Calculated properties

At the r2SCAN level, Pd8AlSb2 in Immm shows a cell volume per atom of 16.3 Å3/atom.
At the r2SCAN level, YMg10Ag2 in Fmmm shows a cell volume per atom of 22.1 Å3/atom.
When Ba2TiS4 (Pnma) is measured, the volume is 27.27 Å³/atom (diffraction). According to r2SCAN+rVV10, Ba2TiS4 in P2_1/c has a cell volume per atom of 27.5 Å3/atom.
At the r2SCAN level, CuAlGeS4 in I-4 shows a cell volume per atom of 20.1 Å3/atom.
At the r2SCAN level, Na4Bi3MnS8 in R-3m shows a cell volume per atom of 22.7 Å3/atom.
According to r2SCAN, TmZn5 in P6_3/mmc has a cell volume per atom of 16.3 Å3/atom.
At the r2SCAN+rVV10 level, Ca3AlP3 in P-1 shows a cell volume per atom of 25.0 Å3/atom.
At the r2SCAN level, Mg2Pd3As in R-3m shows a cell volume per atom of 16.6 Å3/atom.
At the r2SCAN level, ZrTi3Pd2 in P4mm shows a cell volume per atom of 17.0 Å3/atom.
At the r2SCAN+U level, K2VBr2F4 in Fmmm shows a cell volume per atom of 22.4 Å3/atom.
At the r2SCAN level, Ca2Au3 in Cmcm shows a cell volume per atom of 24.0 Å3/atom.
According to r2SCAN, YPt3Si2 in C2/m has a cell volume per atom of 16.7 Å3/atom.